{"formula": "CdZn3S2Se2", "sg": "P3m1", "case": "at a pressure of 8 GPa", "xc": "HSE06@PBE", "calculated smallest direct gap [eV]": 1.870}
{"formula": "Al3BN4", "sg": "P-43m", "xc": "DFT-PBE", "calculated smallest direct gap [eV]": 3.362}
{"formula": "AuI", "case": "sheet", "xc": "DFT-HSE06", "calculated smallest direct gap [eV]": 3.322}
{"formula": "CdSnO3", "sg": "R32", "xc": "PBE0@PBE", "calculated smallest direct gap [eV]": 2.728, "measured": "CdSnO3 (Pnma): band gap = 3.0 eV (powder)"}
{"formula": "Ba2ZrTiO6", "sg": "Pmm2", "case": "at 12 GPa", "xc": "DFT-HSE06", "calculated smallest direct gap [eV]": 4.142}
{"formula": "antifluorite Li2S", "sg": "Fm-3m", "case": "-2% biaxial strain in the (001) plane", "xc": "HSE06@PBE", "calculated smallest direct gap [eV]": 5.543}
{"formula": "KO4I", "sg": "F-43m", "xc": "PBE0", "calculated smallest direct gap [eV]": 4.515}
{"formula": "InGa3Se4", "sg": "P3m1", "xc": "PBE+D3(BJ)", "calculated smallest direct gap [eV]": 0.556}
{"formula": "cubic ZnSe", "case": "under biaxial strain of -3% in the (001) plane", "xc": "HSE06@PBE", "calculated smallest direct gap [eV]": 2.139, "measured": "unstrained ZnSe (sphalerite, F-43m): band gap = 2.58 eV (at Γ)"}
{"formula": "Cs2TeBr6", "sg": "Fm-3m", "case": "lattice parameters set to Cs2TeI6 values", "xc": "PBEsol+SOC", "calculated smallest direct gap [eV]": 2.313}
{"formula": "Sc2GaN3", "sg": "P-3m1", "case": "under biaxial strain of -1.2% in the (0001) plane", "xc": "DFT-PBEsol", "calculated smallest direct gap [eV]": 1.838}
{"formula": "LiAgCl2", "sg": "R-3m", "xc": "PW91", "calculated smallest direct gap [eV]": 3.254}
{"formula": "Ge2SSe", "case": "2D form", "xc": "DFT-PBEsol", "calculated smallest direct gap [eV]": 0.993}
{"formula": "rock salt PbTe", "xc": "GW (G₀W₀@LDA)", "calculated smallest direct gap [eV]": 1.006, "measured": "smallest direct gap = 0.32 eV (rocksalt, 300 K)"}
{"formula": "SiGeAs2O", "sg": "P21", "xc": "DFT-PBE", "calculated smallest direct gap [eV]": 1.198}
{"formula": "InAlN2", "sg": "P3m1", "case": "under uniaxial strain of +1.5% in the [1-100] direction", "xc": "HSE06@PBE", "calculated smallest direct gap [eV]": 2.041, "measured": "Al0.5In0.5N (alloy, wurtzite, P63mc): optical gap = 2.56 eV (film, sputtered on sapphire, degenerate n-type 10^20-10^21 cm-3, Burstein-Moss shifted)"}